- Cd2Zn3S3Se2 (R3m): HSE06 hybrid DFT calculated VBM–CBM gap 1.72 eV
- tetragonal TiMo<sub>2</sub>Pt (No. 131): SCAN+rVV10 density of electronic states g(E) within roughly 0.2 eV on either side of the Fermi level 1.167 states/eV per atom
- NiCo2Si2 (P3m1), on the lattice of NiCo2Ge2: HSE06 hybrid DFT calculated VBM–CBM gap 0.00 eV
- Ag3Si2 (R-3m): r²SCAN+SOC density of electronic states g(E) within roughly 0.2 eV on either side of the Fermi level 0.276 states/eV per atom
- Cd2PbS3 (P63mc): r2SCAN meta-GGA (remark: without LO-TO splitting) highest Γ-point phonon frequency 297 1/cm
- monoclinic Ta<sub>10</sub>AgAu (No. 12): r2SCAN meta-GGA density of electronic states g(E) within roughly 0.4 eV on either side of the Fermi level 0.912 states/eV per atom, highest phonon frequency at q = 0 for the cell used in the calculation 179.9 1/cm, mixing enthalpy with respect to Cmmm Ta<sub>5</sub>Au and Cmmm Ta<sub>5</sub>Ag -2.827 meV atom⁻¹
- triclinic MgCdZnTe<sub>3</sub> (No. 1): r2SCAN meta-GGA bulk modulus 42 GPa
- orthorhombic CuTe<sub>2</sub> (No. 58): GGA-PBEsol room-temperature resistivity 33.8 uOhm cm
- trigonal NbPt<sub>3</sub>S<sub>8</sub> (No. 164): DFT-LDA (remark: doubtful: it relaxed to a cell whose proportions differ from the given one's by over 8%) minimum optical phonon frequency ω<sub>min</sub> at the Γ point (imaginary modes negative) -133.5 1/cm
- ceria (CeO2) (Fm-3m), -0.75% uniaxial strain along [001]: r2SCAN meta-GGA minimum optical phonon frequency ω<sub>min</sub> at the Γ point (imaginary modes negative) 273.9 1/cm, average lattice thermal conductivity at 300 K 15.09 W/m-K, lattice contribution to the thermal conductivity normal to the c axis at 300 K 14.98 W/m-K, c-axis lattice thermal conductivity at 300 K 15.33 W/m-K, average lattice thermal conductivity of the isotopically pure crystal at 300 K 15.12 W/m-K [expt.: unstrained CeO2 (Fm-3m): thermal conductivity 10.8 W/(m K) (300 K), thermal conductivity 12 W/(m K) (ceramic, 300 K); unstrained CeO2 (cubic, Fm-3m): thermal conductivity 12.1 W/(m K)]
- rhombohedral HgIn<sub>4</sub>Sb<sub>4</sub>Se (No. 160): r2SCAN meta-GGA volume 34.2 Å3/atom
- LiSn2Cl5 (P1): GGA-PBEsol (remark: doubtful) conduction-band effective mass 0.67 m₀
- tetragonal ScPd<sub>6</sub>Sb (No. 123): r²SCAN+SOC formation energy -0.63 eV per atom
- orthorhombic AuAlS<sub>2</sub> (No. 72): PET-OMat-S+D3(BJ) (machine-learned potential) bulk modulus 32 GPa
- tetragonal YAu<sub>2</sub> (No. 139): LDA (VWN) calculated VBM–CBM gap 0.00 eV
- monoclinic Ba<sub>2</sub>N<sub>2</sub>F (No. 15), (001) biaxial strain, ε = -1%: HSE06 hybrid DFT (remark: doubtful: a missing or small moment may come from starting with too little spin, or none) density of electronic states g(E) within roughly 0.2 eV on either side of the Fermi level 0.130 states/eV per atom